Calculated properties

[PBE+D3(BJ)] TiMoS₂Se₂ [P3m1, no. 156], -0.5% uniaxial strain parallel to [11̄00]: volume = 18.9 Å³ per atom
[GGA-PBEsol] intermetallic Co₃Pt₂Ni₃ [P4mm, no. 99]: volume = 11.7 Å³ per atom
[MACE-MPA-0 (machine-learned potential)] intermetallic Cu₃Sn [Pmmn, no. 59]: volume = 14.4 Å³ per atom [experiment: volume 14.05 Å³/atom (diffraction)]
[GFN1-xTB (tight binding)] ordered Sn₀.₁₂₅Si₀.₈₇₅C [P3m1, no. 156], under biaxial strain of -2.4% in the (0001) plane: volume = 11.1 Å³ per atom
[GGA-PBE] Al₃NPAs [P3m1, no. 156]: volume = 18.0 Å³ per atom
[SevenNet-l3i5 (machine-learned potential)] antiperovskite Sr₃PbO [Pm3̄m, no. 221]: volume = 28.5 Å³ per atom [experiment: volume 27.32 Å³/atom (diffraction)]
[GGA-PBEsol] indium gallium aluminum phosphide (InGaAlP₃) [Cm, no. 8], +1% uniaxial strain parallel to [010]: volume = 21.9 Å³ per atom
[optB88-vdW] tetragonal SrC₂: volume = 19.1 Å³ per atom [experiment: volume 19.09 Å³/atom (diffraction)]
[SevenNet-0 (machine-learned potential)] CuSeO₄ [Cmcm, no. 63], +1.5% uniaxial strain parallel to [100]: volume = 12.7 Å³ per atom
[GGA-PBE] intermetallic Au₅PdSn₂ [Pmm2, no. 25]: volume = 19.1 Å³ per atom
[GGA-PBEsol] tin selenide (SnSe) [P6₃/mmc, no. 194]: volume = 26.7 Å³ per atom [experiment: SnSe (Fm-3m): volume 27.27 Å³/atom (diffraction)]
[MACE-MPA-0 (machine-learned potential)] potassium vanadium niobium sulfide (K₂VNbS₆) [P4/m, no. 83], at p = 6 GPa: volume = 20.2 Å³ per atom